r²SCAN+D4 gives tetragonal NaAg4Cl5 in I4/mmm a ΔHf of -0.96 eV/atom.
PBEsol predicts that trigonal WTiC in P-3m1 (remark: without LO-TO splitting) has a highest optical phonon frequency at Γ of 680 cm⁻¹.
HSE06 predicts that MnP-type WP in Pnma (+2% biaxial strain in the (010) plane) has a cell volume per atom of 14.7 Å³ per atom. When unstrained WP (Pnma) is measured, the volume is 14.39 Å³/atom (diffraction).
DSH gives monoclinic InAl3Ga3P4Sb3 in Cm ((001) in-plane biaxial strain of -1.5%) a calculated electronic band gap of 0.91 eV.
LDA predicts that rhombohedral LaTlS2 in R3m (remark: doubtful: it includes the strain energy of another functional's geometry) has a ΔHf of -1.50 eV/atom.
PBEsol gives cubic VFeCoGa in F-43m a ΔHf of -0.33 eV/atom.
r²SCAN+D3(BJ) predicts that monoclinic TeS2 in C2 (+2.25% shear deformation between [001] and [010]) (remark: doubtful: it relaxed to a cell whose proportions differ from the given one's by over 8%) has a calculated minimum direct band gap of 1.701 eV.
PET-OMat-S+D3(BJ) (machine-learned potential) predicts that monoclinic Cs3KLi2P2 in Pm has a cell volume per atom of 32.5 Å³ per atom.
LDA predicts that tetragonal IrIn6 in P4/mmm ((001) in-plane biaxial strain of -3%) has a calculated electronic band gap of 0.00 eV.
PET-OMat-S (machine-learned potential) gives cubic Li9NTe3 in Pm-3m a longitudinal sound speed in the polycrystalline material of 4.287 km s⁻¹, a shear sound speed (polycrystalline) of 2.588 km s⁻¹ and a Debye temperature derived from elastic moduli of 328.9 K.
PBEsol gives cubic PdSn2 in Fm-3m a bulk elastic modulus of 94 GPa.
r2SCAN gives Tl2Ga2AlAs5 in R3m (on the lattice of Tl2Ga2AlSb5) a minimum optical phonon frequency ω_min at the Γ point (imaginary modes negative) of 26.74 cm⁻¹.
r2SCAN predicts that rhombohedral LaPd2Al in R-3m has a crystal density of 7.520 g/cm³, a mean NN distance of 2.736 Å, a lattice parameter a of 4.385 Å, a lattice constant c of 15.07 Å and an avg. NN distance at the Al site (6 neighbors) of 2.606 Å.
AM05 predicts that trigonal LaAuZnSb2 in P3m1 has a ΔHf of -0.47 eV/atom.
SOGGA predicts that orthorhombic AgCu2Sn in Amm2 has a ΔHf of -0.01 eV/atom.
PET-OMAD-S (machine-learned potential) predicts that Cu4SnTe4 in I-42m has a cell volume per atom of 24.1 Å³ per atom.
MACE-MPA-0 (machine-learned potential) gives Mg3CdO4 in Pmm2 a minimum optical phonon frequency ω_min at the Γ point (imaginary modes negative) of 64.01 cm⁻¹.
optB88-vdW gives monoclinic HfTeSe in C2/m ((100) in-plane biaxial strain of +1.5%) (remark: without LO-TO splitting) a highest optical phonon frequency at Γ of 195 cm⁻¹.
PBEsol gives trigonal SnO2 in P3221 a cell volume per atom of 16.7 Å³ per atom. As measured, SnO2 (P42/mnm) has a volume of 11.91 Å³/atom (diffraction).
rSCAN predicts that tetragonal NaCaP in P4/nmm has a reciprocal of the direction-averaged inverse hole effective mass of 3.095 m_0.
PET-OMat-S (machine-learned potential) gives cubic MgZrFe4 in F-43m a bulk elastic modulus of 102 GPa.
r²SCAN+D3(BJ)-ATM predicts that tetragonal MgHfZrIn3 in I4/mmm has a calculated electronic band gap of 0.00 eV.
r2SCAN predicts that cubic TiRhCuGa in F-43m ((111) in-plane biaxial strain of +1.2%) has a cell volume per atom of 14.0 Å³ per atom.
PBEsol gives orthorhombic Y2Rh4Ga3BC2 in Amm2 a cell volume per atom of 15.6 Å³ per atom.